Simulation summary

AgHgCl₄ (P2₁/c) by r2SCAN+rVV10 → spin polarisation of the current along its most favourable direction 0.0 %, maximal altermagnetic spin-splitting energy 0.00 eV, average altermagnetic spin splitting 0.000 eV, energy gain of the most stable altermagnetic configuration over the lowest non-altermagnetic one -2.4 meV per magnetic atom
mercury(II) fluoride (Pmm2) by HSE06 → calculated smallest direct band-gap energy E_g,dir 1.92 eV
orthorhombic lanthanum lutetium oxide, non-spin-polarized by r2SCAN → calculated energy band gap 4.7 eV; vs experimental value: LaLuO3 (Pnma): optical gap = 5.6 eV (at an unstated temperature, on a single crystal)
FeWCl₇ (Ama2) by r2SCAN+rVV10 → crystal density 3.45 g cm⁻³, E_compound − E_competing phases 41 meV/atom, cohesive energy per atom 3.59 eV/atom